Computed values

Y2NiSnSe6 in P21/c | r2SCAN meta-GGA | theoretical density 6.04 g cm⁻³ | ΔE vs. competing phases 74 meV/atom | cohesive energy 4.36 eV/atom
GdIrO₃ in No. 63 | r2SCAN meta-GGA | theoretical density 11.35 g cm⁻³ | ΔE vs. competing phases 94 meV/atom | cohesive energy 6.15 eV/atom
Ni₂SnO₅ in No. 12 | r2SCAN+U+rVV10 | ΔEf -1.1 eV/atom
Sc2ZnAl3 in Fmmm | r2SCAN meta-GGA | net magnetization 0.0 μB per atom
NbBe₁₂ in No. 139 | r2SCAN meta-GGA | shear modulus G 148 GPa | Young's modulus E 327 GPa; vs expt.: shear modulus = 85.8 GPa (D2b, highly anisotropic compound), Young's modulus = 220 GPa (D2b, highly anisotropic compound)
Pt2GaB2 in P21 | r2SCAN meta-GGA | theoretical density 13.04 g cm⁻³ | ΔE vs. competing phases 92 meV/atom | cohesive energy 5.60 eV/atom | density of states at the Fermi energy 0.18 per eV per atom
Au₂Al₃Si₅ in No. 35 | r2SCAN meta-GGA | ΔEf 0.2 eV/atom
ZnW₂O₅ in No. 1 | r2SCAN meta-GGA | net magnetization 0.0 μB per atom
2H-molybdenum disulfide | rev-vdW-DF2 | V/N 18 Å³/atom; vs expt.: volume = 17.86 Å³/atom (diffraction)
ThFeCo3Ir in P-6m2 | r2SCAN meta-GGA | theoretical density 11.80 g cm⁻³ | ΔE vs. competing phases 273 meV/atom | cohesive energy 5.48 eV/atom | density of states at the Fermi energy 0.97 per eV per atom
AlGe₂MoN₅ in No. 44 | r2SCAN meta-GGA | theoretical density 5.73 g cm⁻³ | cohesive energy 5.15 eV/atom
CuNbO₃(CO₂) in No. 99 | r2SCAN+rVV10 | theoretical density 3.63 g cm⁻³ | ΔE vs. competing phases 283 meV/atom | cohesive energy 5.74 eV/atom
Zn₃O in No. 5 | r2SCAN meta-GGA | V/N 13 Å³/atom
Mn₃ZrN₃ in No. 194 | r2SCAN meta-GGA | net magnetization 0.6 μB per atom
SrLaCuN2 in Cmcm | r2SCAN meta-GGA | ΔEf -1.0 eV/atom
ScV₂O₆ in No. 8, start: r²SCAN+U | spin-polarised G₀W₀@r2SCAN+U | E(lowest empty d) − E_CBM (G0W0, r2SCAN+U starting point) 0.00 eV
BaSn2As2 in P42mc, (101) surface | r2SCAN+rVV10 | surface energy per unit area 0.6 J m⁻²
CdOI₂ in No. 2 | r2SCAN+rVV10 | theoretical density 5.68 g cm⁻³ | ΔE vs. competing phases 14 meV/atom | cohesive energy 2.45 eV/atom
Mg3Ni2Mn3O8 in C222 | r2SCAN+U | theoretical density 5.07 g cm⁻³ | ΔE vs. competing phases 33 meV/atom
YScPa₂O₈ in No. 111 | r2SCAN meta-GGA | theoretical E_gap 3.3 eV
BaV2Sb2 in Pmm2 | PET-OMat, harmonic, on a structure that the potential relaxed and DFT didn't | lowest Γ-point optical phonon frequency from a machine-learned potential (negative if imaginary) 2 cm⁻¹ | ML-potential frequency of the top Gamma-point phonon excluding the LO shift 282 cm⁻¹ | lowest cell-doubling zone-boundary phonon frequency (MLIP, imaginary modes shown as negative) -29 cm⁻¹ | largest imaginary phonon frequency from a machine-learning potential (given as negative, 0 if none) -29 cm⁻¹ | phonon ω_max (MLIP) 293 cm⁻¹
Ta₂S₅ in No. 12 | r2SCAN meta-GGA | theoretical density 5.47 g cm⁻³ | ΔE vs. competing phases 5 meV/atom | cohesive energy 5.43 eV/atom
AuAlWO₆ in No. 11 | r2SCAN meta-GGA | net magnetization 0.0 μB per atom
MgFeAlSbTe₃ in No. 7 | r2SCAN meta-GGA | V/N 31 Å³/atom
C₅N in No. 167 | r2SCAN+rVV10 | theoretical density 2.15 g cm⁻³ | ΔE vs. competing phases 127 meV/atom | cohesive energy 7.11 eV/atom
TiTaFe₄Ge₂ in No. 123, double counting: fixed, bands: pbesol, kelvin: 600 | PBEsol+DMFT at 600 K with a fixed double counting | magnetic-ion contribution to the states at the poorer edge of the DMFT gap (0 if there is no gap or a wide band sets it) 0.00 %
LiMnMoO₄F in No. 2 | a test of r2SCAN's magnetic order (no splitting calculated) (remark: not an altermagnet) | mean altermagnetic spin-splitting energy calculated with the HSE06 hybrid functional 0.000 eV
W₂CrCu₃ in No. 1 | r2SCAN meta-GGA | V/N 13 Å³/atom
Mn3Al in I4/mmm | r2SCAN meta-GGA | theoretical density 5.94 g cm⁻³ | ΔE vs. competing phases -24 meV/atom | cohesive energy 3.51 eV/atom | density of states at the Fermi energy 0.54 per eV per atom
MnFeSnSe₃ in No. 160 | r2SCAN+rVV10 | theoretical density 5.15 g cm⁻³ | ΔE vs. competing phases 105 meV/atom | cohesive energy 3.82 eV/atom
FePdAs in No. 6 | r2SCAN meta-GGA | V/N 15 Å³/atom
BiScSe3 in R-3 | r2SCAN+rVV10 | V/N 27 Å³/atom